Calculated properties

Within r²SCAN, a neutral Rh-on-Pt antisite in FeRh2Pt (P4/mmm) (32-atom cell) is found to have an average outward displacement of the defect's nearest neighbors of -0.015 angstrom and a maximum host-atom displacement of 0.016 angstrom.
Within N12-SX, Cs2LuAgF6 (Fm-3m) is found to have a calculated energy gap of 4.82 eV.
Se substituting for As (site 2 of 2) in In4Ga4As3Sb5 (P1) (1 in 6) was studied in TM, where its calculated HOMO-LUMO energy gap ΔEHL equals 0.000 eV.
Within r2SCAN-L, In substituting for Al in CaAu2Al (Pnma) (1 in 8) is found to have an electronic density of states near the Fermi level (within about 0.4 eV) of 0.348 states/eV per atom.
In5AlAs3PSb2 (Pm) was studied in PET-OMAD-S (machine-learned potential), where its longitudinal wave velocity of the polycrystalline aggregate equals 3.984 km s⁻¹, its polycrystalline shear wave velocity equals 2.142 km s⁻¹ and its θD^el equals 232.1 K.
ordered Cs0.5K0.5MgSb (P4mm) was studied in mBJ, where its CBM effective mass equals 0.32 mₑ.
Within r2SCAN+rVV10, TaW3Se6Te2 (P-6m2) is found to have a length of lattice vector a of 3.394 angstrom and a cell parameter along the c axis of 26.74 angstrom.
Within r²SCAN, a (100) surface slab of Ti2WB2 (thickness t ≈ 9 Å (ordered-cell indices), Hf substitution at the outermost Ti sites) is found to have an E_vac − EF of 3.68 eV.
Within DFT-LDA, the V_Pd^{0} defect (next to 4 Cu, 6 Pd and 4 Zn) in Pd3CuZn2 (P4/mmm) (24-site supercell, all Δμ = 0 relative to the elemental phases) (remark: doubtful: it includes the strain energy of another functional's geometry) is found to have a defect formation energy of 2.16 eV.
Hf2TaMoSi2 (Pmc21) was studied in HSE, where its calculated energy gap equals 0.00 eV.
Ba3InSb2O9 (P-3m1) was studied in mBEEF, where its electronic density of states near the Fermi level (within about 0.4 eV) equals 0.054 states/eV per atom.
BaPt3Ni2 (P6/mmm) was studied in r²SCAN, where its length of lattice vector a equals 5.483 angstrom and its cell parameter along the c axis equals 4.020 angstrom.
face-centered tetragonal indium metal was studied in rSCAN, where its calculated energy gap equals 0.00 eV. In the lab, it shows a band gap of 0 eV (a metal, no gap).
the RuWO5 (110) surface (Amm2) (5.4 Å thin film) was studied in GGA-PBEsol, where its E_vac − E_VBM equals 6.42 eV.
Within optPBE-vdW, a neutral At vacancy in a sheet of LaOAt (24-atom cell) is found to have a calculated widest DOS gap near the Fermi level EF of 2.044 eV and a calculated HOMO-LUMO energy gap ΔEHL of 0.274 eV.
Within HSE, the Cd_In defect (site 1 of 2) in ordered In0.5Ga0.5P0.5As0.5 (P2) (on 1 of 6 sublattice sites) is found to have a calculated widest DOS gap near the Fermi level EF of 1.066 eV and a calculated HOMO-LUMO energy gap ΔEHL of 0.000 eV.